SCAN predicts that Cu2PdTe6 (space group P-31m) has a density of states within about 0.2 eV of the Fermi level of 0.515 states/eV per atom.
PET-OMat-S (machine-learned potential) predicts that GaNi5Ti4 (space group P4/mmm) has a shear modulus (Hill average) of 33.53 GPa, a Young's modulus (Hill average) of 93.74 GPa, an elastic constant C11 of 173.7 GPa, an elastic constant C12 of 147.0 GPa, an elastic constant C13 of 138.3 GPa and an elastic constant C33 of 182.4 GPa.
r2SCAN meta-GGA gives Al2Pd4Mg3 (space group P-3m1) a density of states within about 0.2 eV of the Fermi level of 0.335 states/eV per atom.
GGA-PBEsol gives MoMg3N4 (space group Pmn2_1) ((010)-plane biaxial strain: -0.75%) an energy relative to the unstrained cell of 0.904 meV/atom and a mean in-plane stress, positive in tension of -1.362 GPa.
HISS+SOC gives PtSc6Te2 (space group P-62m) a computed band gap of 0.0 eV.
BLYP gives Hf2ZrTiSi4 (space group Pm) a density of states within about 0.2 eV of the Fermi level of 0.274 states/eV per atom.
Experiment gives RuTa (P4/mmm) at ambient pressure a volume of 15.96 Å³/atom (diffraction). LAK predicts that beta′-RuTa (pressurized to 8 GPa) has a volume of 16 Å³ per atom.
r2SCAN+D3(BJ) gives SrClI (space group C2/m) a mean distance from the Sr site to its 3 nearest neighbours of 2.884 Å.
LAK gives ZrSi4C3Ge2 (space group Imm2) (remark: doubtful: it includes the strain energy of another functional's geometry) a formation energy of 0.2 eV per atom.
TASK gives Co2IrTi3 (space group P-3m1) a magnetic moment of 0.4 μB per atom.
HSE06 hybrid DFT predicts that In3AlS4 (space group Pm) has a computed band gap of 2.1 eV.
MACE-MPA-0 (machine-learned potential) predicts that BeCd5S3Te3 (space group Cm) (remark: without LO-TO splitting) has a highest zone-center phonon of 418 cm⁻¹.
rVV10 predicts that PtSnZrSe6 (space group P3m1) ((0001)-plane biaxial strain: +2%) has a computed band gap of 0.0 eV.
When Li3Sb (Fm-3m) is measured, the smallest direct gap is 3.1 eV (film, optical). optB88-vdW gives α-Li3Sb a computed smallest direct gap of 1.891 eV.
r2SCAN meta-GGA predicts that Ni2Pt3Fe2 (space group C2/m) has a formation energy of -0.2 eV per atom.
r2SCAN meta-GGA predicts that MgSrO4 (space group C2) has a formation energy of -1.9 eV per atom.